How well do first-principles methods describe C12H9BrO (Cc)?

Volume. Calculations give 10.55 Å³/atom with r2SCAN+rVV10. Measurements give 11.15 Å³/atom (150 K, diffraction).